Formula	Space group	System	Functional	Remark	Result	experiment
HfMo3N4	C2/m	-1% uniaxial strain along [001]	PET-OMAD-S (machine-learned potential)	-	strain energy 1.234 meV per atom; stress along the uniaxial loading direction (positive for tension) -3.957 GPa	-
PdRu8	I4/mmm	-	DFT (r2SCAN)	-	atomic volume 13.7 Å^3/atom	-
MgMoN2	P63/mmc	-1.5% biaxial strain in the (0001) plane	DFT-PBEsol	-	εs 14.7	-
Au2CsP	I41/amd	-	DFT-PBEsol	-	enthalpy of formation -0.37 eV/atom	-
antifluorite Rb2O	Fm-3m	at 2 GPa	GW (G0W0@HSE06)	-	computed minimum direct band gap 4.327 eV	-
CdPb6Se8Sn	P2/m	-	DFT-PBEsol	-	atomic volume 27.3 Å^3/atom	-
Nb10Pb7	P-31m	-0.8% biaxial strain in the (0001) plane	HISS	-	atomic volume 20.4 Å^3/atom	-
CrCu2NZn	P4/mmm	-	PBEsol+SOC	-	computed bandgap 0.00 eV	-
Co2FePb	Fm-3m	on the lattice of FeCo2Ga	WC	-	total magnetic moment per atom 1.21 μ_B/atom	-
Fe3Mn2Pt3	R3m	at 6 GPa	DFT (r2SCAN)	-	density of electronic states g(E) within roughly 0.4 eV on either side of the Fermi level 0.593 states/eV per atom; largest atomic spin magnetic moment 3.713 μ_B	-
GeIrPtSi	Pm	-	DFT (r2SCAN)	-	smallest first-neighbour distance of platinum 2.427 angstrom; maximum distance from Pt to its first-shell neighbors 3.041 angstrom	-
BaLaNS	Pca21	-	MACE-MPA-0 (machine-learned potential)	-	softest optical mode frequency at q = 0 (negative if unstable) 55.30 cm-1	-
Cr3N6NbV2	P3m1	-	DFT-PBEsol	doubtful	density of electronic states g(E) within roughly 0.4 eV on either side of the Fermi level 0.619 states/eV per atom; degree of spin polarisation around EF -1.51 %; largest atomic spin magnetic moment 2.268 μ_B	-
InRh	C2/m	-	WC	-	density of electronic states g(E) within roughly 0.2 eV on either side of the Fermi level 0.554 states/eV per atom; average Fermi velocity 4.984 10⁵ m/s	-
IrNi7	Fm-3m	-	DFT-PBEsol	-	density of electronic states g(E) within roughly 0.2 eV on either side of the Fermi level 1.801 states/eV per atom; degree of spin polarisation around EF -47.82 %; shear modulus (VRH average) 111.1 GPa; isotropic Young's modulus in the Voigt–Reuss–Hill (VRH) scheme 289.1 GPa; C11 334.7 GPa; C12 195.9 GPa	-
ScPtNS	P4/mmm	-	PET-OMat-S (machine-learned potential)	-	softest optical mode frequency at q = 0 (negative if unstable) -109.8 cm-1	-
CoFeGa2Ir2Zr2	P-4m2	-	MACE-MPA-0 (machine-learned potential)	without LO-TO splitting	maximum zone-center phonon frequency (no LO-TO splitting) 224 cm-1	-
Mo2Si4TaTi	Pmm2	-	PET-OMAD-S (machine-learned potential)	-	atomic volume 14.6 Å^3/atom	-
SnIn4Te7	P-3m1	-	revTPSS	-	computed bandgap 0.00 eV	-
O2Ta	I41/a	-	hybrid DFT (HSE06)	-	a 13.76 angstrom; c-axis lattice parameter 5.916 angstrom; ρ_calc 10.10 g/cc; avg. NN distance rNN 1.973 angstrom; smallest first-neighbour distance of tantalum 1.948 angstrom; maximum distance from Ta to its first-shell neighbors 2.142 angstrom	a = 13.32, c = 6.12 Å (diffraction); O2Ta (tetragonal, P42/mnm): density = 10 g/cm³ (298 K)
NY2Zn	Cmcm	-	vdW-DF	doubtful: it includes the strain energy of another functional's geometry	enthalpy of formation -1.14 eV/atom	-
AsCsNa2Se4	I-42m	-	DFT-PBEsol	-	electron effective mass m* 0.70 mₑ	-
FeNTi2	P63/mmc	-	DFT (r2SCAN)	doubtful; without LO-TO splitting	maximum zone-center phonon frequency (no LO-TO splitting) 558 cm-1	-
C14H8S6	P21/c	at 2 GPa	r²SCAN+D3(BJ)	-	reciprocal of the direction-averaged inverse hole effective mass 1.838 mₑ	-